DFT results

[r2SCAN] RbVNiO6 (Imma) (remark: doubtful): density of states within about 0.4 eV of the Fermi energy = 0.536 states/eV per atom, spin polarisation of the electronic states near the Fermi level = -6.43 %
[PBEsol] ordered Ta0.5Nb0.5W (C2/m), C2/m ordering, 67% unlike pairs: density of states within about 0.4 eV of the Fermi energy = 0.662 states/eV per atom, E − E(P2/m ordering) = -4.681 meV per atom
[PBEsol] cubic Mo4GaSe8 (remark: doubtful): density of states within about 0.4 eV of the Fermi energy = 0.378 states/eV per atom, spin polarisation of the electronic states near the Fermi level = -20.05 %
[PBEsol] PdCo (R-3m) (remark: not the ground state): density of states within about 0.4 eV of the Fermi energy = 1.607 states/eV per atom, highest spin magnetic moment among all atomic sites = 1.913 μB; vs measured: PdCo (alloy, Fm-3m): ordered moment 2 μB (for Co, neutron diffuse scattering)